formula & symmetry & system & functional & remark & result & experiment \\
\hline
Ti2MoGa2 & C2/m, #12 & - & HSEsol & - & computed band gap 0.00 eV & - \\
Hf2ZrNi4Sb4 & I-42m, #121 & - & N12 & - & average electron effective mass 1.07 m0 & - \\
PbCd3TeSSe2 & Cm, #8 & - & PET-OMat-S (machine-learned potential) & - & enthalpy of formation -0.51 eV atom⁻¹ & - \\
NbTiPd2Cu2Al2 & P-4m2, #115 & - & WC & - & computed band gap 0.00 eV & - \\
Mg2NbRh4In & P4/mmm, #123 & - & PET-OMat-S (machine-learned potential) & - & B_0 151 GPa & - \\
rock-salt ScSe & Fm-3m & - & r²SCAN & without LO-TO splitting & highest-frequency Γ mode without LO–TO splitting 238 cm^-1 & - \\
Rb2Li4PSb & Pmm2, #25 & - & optPBE-vdW & - & average electron effective mass 0.24 m0 & - \\
BaAg2Se2 & I4/mmm, #139 & - & HSE06 & - & computed min. direct gap 1.649 eV & - \\
Sr2AlGa3S4Se4 & Pm, #6 & - & PBEsol+D3(BJ) & doubtful: it includes the strain energy of another functional's geometry & mixing enthalpy with respect to Cccm SrGa2S2Se2 and Cccm SrAl2S2Se2 0.389 meV atom⁻¹ & - \\
PdCdF6 & R-3 & - & optB88-vdW & - & computed min. direct gap 1.769 eV & - \\
ordered Sn0.25Si0.25Ge0.5 & P-4m2, #115 & 0.5 GPa & GFN1-xTB (tight binding) & - & average volume per atom 25.1 A^3/atom & - \\
InGa2B2Bi5 & R3m, #160 & in the InGa2B2Sb5 lattice & HSE06 & - & computed band gap 0.00 eV & - \\
caesium calcium iodide & Cmcm, #63 & in the CsPbI3 lattice & HSE06 & - & computed band gap 4.61 eV & - \\
GaAlAsN & R3m, #160 & - & GGA-PBEsol & - & average volume per atom 16.2 A^3/atom & - \\
Sr2ScNbO6 & C2/m, #12 & +3.6% shear, axes [001] and [010] & HSE06 & - & computed min. direct gap 4.599 eV & - \\
MgAgCu2 & I-4m2, #119 & - & GGA-PBEsol & - & direction-averaged resistivity scaling figure of merit (ρ_0λ) 7.974 10⁻¹⁶ Ω m²; in-plane ρλ product 8.250 10⁻¹⁶ Ω m²; ρλ along the c-axis 7.475 10⁻¹⁶ Ω m²; Poisson's ratio (Voigt–Reuss–Hill average) 0.369 & - \\
MgHgBeS3 & Imm2, #44 & - & PET-OMAD-S (machine-learned potential) & without LO-TO splitting & highest-frequency Γ mode without LO–TO splitting 530 cm^-1 & - \\
GaBiO4 & Cmmm, #65 & - & mTASK & - & m_h* (harmonic average over directions) 1.460 m0 & - \\
TaNi2 & Fd-3m, #227 & - & PBEsol+SOC & - & computed band gap 0.00 eV & - \\
trinickel silicide & Pm-3m, #221 & uniaxial strain ∥ [110]: +2% & LDA & without LO-TO splitting & highest-frequency Γ mode without LO–TO splitting 346 cm^-1 & - \\
HfO2 & Pca21 & - & DD-RSH-CAM & - & computed band gap 7.14 eV & HfO2 (P21/c): band gap 5.9 eV \\
Al2TaC3 & P-3m1, #164 & +2% (10-10) biaxial strain, out-of-plane dimension fixed & HSE06 & - & density of electronic states g(E) within roughly 0.2 eV on either side of the Fermi level 0.211 states/eV per atom; elastic strain energy 13.49 meV atom⁻¹; average of the two in-plane principal stresses (tension taken as positive) 10.20 GPa & - \\
CsHO & Cmc21 & - & GW (G₀W₀@HSE06) & - & computed band gap 6.59 eV & - \\
HfSe & P6_3/mmc, #194 & in the TiSe lattice & HSE06 & - & computed band gap 0.00 eV & - \\